First-principles data

Within PW91, half-Heusler HfNiSn (space group F-43m) (remark: without LO-TO splitting) is found to have a top optical phonon of 220 cm⁻¹. B2 TiRu (space group Pm-3m) (+0.5% biaxial strain in the (001) plane) was studied in MACE-MPA-0 (machine-learned potential) (remark: without LO-TO splitting), where its top optical phonon equals 206 cm⁻¹. CdMgTe2 (space group R3m) was studied in PBEsol (remark: without LO-TO splitting), where its top optical phonon equals 249 cm⁻¹. gold(I) iodide (space group #216) was studied in PBEsol (remark: without LO-TO splitting), where its top optical phonon equals 71 cm⁻¹. Zr2VN3 (space group P-3m1) was studied in PBEsol (remark: doubtful; without LO-TO splitting), where its top optical phonon equals 564 cm⁻¹. Within PBE, antifluorite lithium sulfide (space group #225) (at 10 GPa) (remark: without LO-TO splitting) is found to have a top optical phonon of 462 cm⁻¹. As measured, Li2S (Fm-3m) at ambient pressure has a highest zone-centre phonon of 373 cm⁻¹ (powder, Raman spectroscopy). Within PBEsol, alpha-quartz silica (remark: without LO-TO splitting) is found to have a top optical phonon of 1140 cm⁻¹. In experiments on it, the highest zone-centre phonon is 1157 cm⁻¹ (1.5 K, infrared reflectivity fit). Within PBEsol, NaCl-type zinc sulphide (remark: without LO-TO splitting) is found to have a top optical phonon of 106 cm⁻¹. As measured, ZnS (F-43m) has a highest zone-centre phonon of 277.5 cm⁻¹ (16 K, Raman scattering). Within PBEsol, hcp silver (+1% uniaxial strain along [1-100]) (remark: without LO-TO splitting) is found to have a top optical phonon of 178 cm⁻¹. Within r2SCAN, VWC (space group #31) (remark: without LO-TO splitting) is found to have a top optical phonon of 722 cm⁻¹. YSc₂InN₄ (space group #65) was studied in PET-OMAD-S+D3(BJ) (machine-learned potential) (remark: without LO-TO splitting), where its top optical phonon equals 642 cm⁻¹. Within PBEsol, alpha-Zr₂N₂S (remark: without LO-TO splitting) is found to have a top optical phonon of 593 cm⁻¹. Within PBEsol, LiTlSe₂ (space group #122) (remark: without LO-TO splitting) is found to have a top optical phonon of 360 cm⁻¹. Within PET-OMAD-S (machine-learned potential), α-calcium fluoride (remark: without LO-TO splitting) is found to have a top optical phonon of 317 cm⁻¹. As measured, it has a highest zone-centre phonon of 320 cm⁻¹ (fluorite, Raman spectroscopy). delta-titanium hydride was studied in PBE (remark: without LO-TO splitting), where its top optical phonon equals 1286 cm⁻¹. HfZrCN (space group #156) was studied in PBEsol (remark: without LO-TO splitting), where its top optical phonon equals 699 cm⁻¹. Within PET-OMAD-S (machine-learned potential), Ga2PN (space group P3m1) (remark: without LO-TO splitting) is found to have a top optical phonon of 549 cm⁻¹. TiOS (space group #198) was studied in PET-OMAD-S (machine-learned potential) (remark: without LO-TO splitting), where its top optical phonon equals 556 cm⁻¹. TiSiO4 (space group I-4m2) was studied in MACE-MPA-0 (machine-learned potential) (remark: without LO-TO splitting), where its top optical phonon equals 1008 cm⁻¹. Within r2SCAN, HfZr₃N₄ (space group #123) (remark: without LO-TO splitting) is found to have a top optical phonon of 516 cm⁻¹. Within PET-OMAD-S (machine-learned potential), KNaTe (space group #129) (remark: without LO-TO splitting) is found to have a top optical phonon of 185 cm⁻¹. CsCl-type cobalt aluminide was studied in r2SCAN (remark: without LO-TO splitting), where its top optical phonon equals 348 cm⁻¹. MoAs (space group I41md) was studied in PBEsol (remark: without LO-TO splitting), where its top optical phonon equals 294 cm⁻¹. Within r2SCAN, HfMoN (space group #156) (remark: without LO-TO splitting) is found to have a top optical phonon of 556 cm⁻¹. Be₅Pt (space group #216) was studied in PBEsol (remark: without LO-TO splitting), where its top optical phonon equals 887 cm⁻¹. B2 AuZn (-0.5% uniaxial strain along [111]) was studied in PBE (remark: without LO-TO splitting), where its top optical phonon equals 155 cm⁻¹. YGaN₂ (space group #115) was studied in optB88-vdW (remark: without LO-TO splitting), where its top optical phonon equals 601 cm⁻¹. ZrSiC₂ (space group #160) was studied in MACE-MPA-0 (machine-learned potential) (remark: without LO-TO splitting), where its top optical phonon equals 657 cm⁻¹. Within SevenNet-0 (machine-learned potential), TaWMoP₃ (space group #156) (remark: without LO-TO splitting) is found to have a top optical phonon of 384 cm⁻¹. Within PET-OMat-S (machine-learned potential), rock-salt yttrium monosulfide (+2% uniaxial strain along [110], other dimensions held) (remark: without LO-TO splitting) is found to have a top optical phonon of 282 cm⁻¹. Within PET-OMat-S (machine-learned potential), ZrWC₂ (space group #187) (remark: without LO-TO splitting) is found to have a top optical phonon of 728 cm⁻¹. Within PBEsol, InGaN₂ (space group #160) (remark: without LO-TO splitting) is found to have a top optical phonon of 649 cm⁻¹.